Cu3AsS4 (space group I-42m), +2.4% biaxial strain in the (100) plane; r2SCAN; cell volume per atom: 18.4 Å³/atom [experiment: unstrained Cu3AsS4 (Pmn21): volume = 18.37 Å³/atom (diffraction)]
tetragonal PbTe₂Zn (space group I-42d); r2SCAN; cell volume per atom: 36.6 Å³/atom
tetragonal CrRu₈ (space group I4/mmm); MACE-MPA-0 (machine-learned potential); cell volume per atom: 13.8 Å³/atom
TlPtSbO6 (space group P312); TM; cell volume per atom: 12.6 Å³/atom
orthorhombic NiGe (space group Pnma); PET-OMAD-S (machine-learned potential); cell volume per atom: 13.1 Å³/atom [experiment: volume = 13.40 Å³/atom (diffraction)]
cubic Ca₃O₄Pb (space group Pm-3m); SevenNet-l3i5 (machine-learned potential); cell volume per atom: 15.2 Å³/atom
hcp manganese, calculated at 10 GPa from an initial hcp cell; MEAM (force field); cell volume per atom: 11.7 Å³/atom [experiment: Mn (I-43m) at ambient pressure: volume = 12.20 Å³/atom (diffraction)]
MgHgTe2 (space group Pmn21), +0.75% uniaxial strain along [010]; PET-OMAD-S (machine-learned potential); cell volume per atom: 34.0 Å³/atom
tetragonal Al₅Mn₃ (space group P4/mmm); PET-OMat-S (machine-learned potential); cell volume per atom: 13.2 Å³/atom
tetragonal MoRh₈ (space group I4/mmm); r2SCAN; cell volume per atom: 13.9 Å³/atom
monoclinic CrF₅Mg (space group C2/c); r2SCAN; cell volume per atom: 11.9 Å³/atom
rhombohedral BiCuIn₂ (space group R3m), (0001) plane strained biaxially by +2.4%; PBEsol; cell volume per atom: 24.4 Å³/atom
cubic Co₂FeGa (space group Fm-3m), (001) plane strained biaxially by -0.8%; PBEsol; cell volume per atom: 11.1 Å³/atom [experiment: unstrained Co2FeGa (Fm-3m): volume = 11.80 Å³/atom (diffraction)]
rhombohedral ordered Cd₀.₂₅Zn₀.₇₅O (space group R-3m), (0001) plane strained biaxially by -1%; SevenNet-0+D3(BJ) (machine-learned potential); cell volume per atom: 10.7 Å³/atom
orthorhombic NiPd (space group Cmcm), AFM, alternating (100) planes; PBEsol; cell volume per atom: 12.7 Å³/atom
α-vanadium pentoxide; PBEsol; cell volume per atom: 12.7 Å³/atom [experiment: volume = 12.80 Å³/atom (292 K, diffraction)]